| compound | space group | system | theory | remark | result | observed |
|---|---|---|---|---|---|---|
| V2Pt3S4Se6 | P3m1, #156 | +1.5% biaxial strain in the (0001) plane, other dimensions held | r²SCAN+D3(BJ) | - | mean nearest-neighbour (NN) spacing 2.467 Å; shortest Pt–neighbor distance in the first coordination shell 2.420 Å; first-shell Pt bond distance (max.) 2.500 Å | - |
| ScCuS2 | R-3m | - | TASK | - | harmonic mean of the directional hole effective masses 0.564 m_e | - |
| V7Cr6 | R-3m, #166 | - | MACE-MPA-0 (machine-learned potential) | without LO-TO splitting | ω_max(Γ) 285 cm-1 | - |
| Mo4SSe3Te4 | Cm, #8 | - | DFT-LDA | - | average volume per atom 22.0 Å³/atom | - |
| Ta4ReTe10 | Cm | +2% biaxial strain in the (001) plane, other dimensions held | r2SCAN meta-GGA | - | electronic density of states near the Fermi level (within about 0.4 eV) 0.478 states/eV per atom | - |
| Sc3CoIn2 | P4/mmm | at 15 GPa | PBEsol+DMFT | - | theoretical electronic band gap 0.00 eV | - |
| Cu2Sn3ZnO6 | P4mm, #99 | - | rVV10 | - | electronic density of states near the Fermi level (within about 0.4 eV) 0.306 states/eV per atom | - |
| Pb4SnS3Se2 | I4/mmm | at 1 GPa | PET-OMAD-S (machine-learned potential) | - | average volume per atom 26.0 Å³/atom | - |
| Hf4Mn2Fe3Co3 | P-1, #2 | - | r2SCAN meta-GGA | - | magnetization M 1.06 μB/atom | - |
| TiWInC | P63mc, #186 | - | DFT (PBEsol) | - | C33 300.8 GPa; C44 114.7 GPa; VRH Poisson's ratio 0.237; vL (polycrystal) 5.607 km s⁻¹; transverse acoustic velocity vT in polycrystalline form 3.290 km s⁻¹; θD from elastic constants 447.2 K | - |
| BaScO6I | P312, #149 | - | HSE06 hybrid DFT | - | theoretical electronic band gap 4.18 eV | - |
| V5Ru4Pt | P4/mmm, #123 | on the lattice of V5Ru4Co | BLYP | - | electronic density of states near the Fermi level (within about 0.2 eV) 1.606 states/eV per atom; near-EF spin polarization 25.53 %; maximum site-projected spin moment 0.732 μB | - |
| PdCuGa2 | P4/mmm, #123 | - | HSE03 | - | electronic density of states near the Fermi level (within about 0.2 eV) 0.238 states/eV per atom; ⟨vF⟩ 10.54 10⁵ m/s | - |
| Nb3Cr5 | Im-3m, #229 | - | AM05 | doubtful: it includes the strain energy of another functional's geometry | enthalpy of formation 0.12 eV atom⁻¹ | - |
| Zr6RuIn2 | P-62m, #189 | - | SevenNet-l3i5 (machine-learned potential) | - | average volume per atom 22.2 Å³/atom | - |
| Ba3SrGe2O6 | P-3m1, #164 | -1% biaxial strain in the (10-10) plane | rev-vdW-DF2 | - | harmonic mean of the directional hole effective masses 1.011 m_e | - |
| CoAg2Cu3 | P3m1 | - | PBEsol+DMFT | - | largest persistent d-electron local moment in the paramagnet 1.422 μB; maximum instantaneous local moment of a d shell 1.790 μB; quasiparticle mass enhancement factor m*/mb 3.880 | - |
| Cd5Hg2STe6 | Cm, #8 | - | HSE06 hybrid DFT | - | shortest Te–neighbor distance in the first coordination shell 2.825 Å; first-shell Te bond distance (max.) 2.871 Å | - |
| C10H16N2O3Te4 | C2/c, #15 | - | SCAN+rVV10 | - | average volume per atom 12.6 Å³/atom | - |
| LuRbO2 | R-3m, #166 | - | HSE06 hybrid DFT | - | average volume per atom 18.8 Å³/atom | volume 15.98 Å³/atom (diffraction) |
| V3Mn4Si | R-3m, #166 | - | PET-OMat-S (machine-learned potential) | - | average volume per atom 11.6 Å³/atom | - |
| Lu3CuO6 | P-1, #2 | - | r2SCAN meta-GGA | doubtful | harmonic mean of the directional hole effective masses 1.306 m_e | - |
| Bi2SeO6 | Ccce, #68 | - | MACE-MPA-0 (machine-learned potential) | - | softest optical mode frequency at q = 0 (negative if unstable) 56.30 cm-1 | - |
| Pb2Sn3HgTe6 | C2/m, #12 | - | PET-MAD-S 1.6 (machine-learned potential) | without LO-TO splitting | ω_max(Γ) 112 cm-1 | - |
| NaMnAs | P4/nmm, #129 | - | DFT-LDA | not the ground state; doubtful: it includes the strain energy of another functional's geometry | enthalpy of formation -0.26 eV atom⁻¹ | - |
| Pb4SnSe2Te3 | I4mm, #107 | - | r2SCAN meta-GGA | - | electron band mass 1.43 m_e | - |
| TiTaRe3 | Fmm2, #42 | at 5 GPa | DFT (PBEsol) | - | average volume per atom 15.0 Å³/atom | - |
| lead selenide | P63mc, #186 | - | DFT-LDA | - | average volume per atom 29.3 Å³/atom | PbSe (Fm-3m): volume 28.71 Å³/atom (diffraction) |
| Sc2NAs | R-3m | - | MACE-MPA-0 (machine-learned potential) | - | C44 81.73 GPa; VRH Poisson's ratio 0.297; vL (polycrystal) 6.601 km s⁻¹; transverse acoustic velocity vT in polycrystalline form 3.546 km s⁻¹; θD from elastic constants 472.6 K | - |
| Sr10N4SeS3 | P1, #1 | - | HSE06 hybrid DFT | - | theoretical direct band gap 1.729 eV; Hill-averaged shear modulus GH 25.50 GPa; VRH Young's modulus 65.48 GPa; VRH Poisson's ratio 0.284; vL (polycrystal) 4.584 km s⁻¹; transverse acoustic velocity vT in polycrystalline form 2.518 km s⁻¹ | - |
| CaCuFeGe2 | I-4m2, #119 | +2.4% biaxial strain in the (001) plane, other dimensions held | MN15-L | not the ground state | theoretical electronic band gap 0.00 eV | - |
| Hg2Mg5S4Se3 | R3m, #160 | +4.5% biaxial strain in the (11-20) plane, other dimensions held | r2SCAN meta-GGA | - | elastic strain energy 35.70 meV atom⁻¹; ⟨σ∥⟩ (tension positive) 4.692 GPa | - |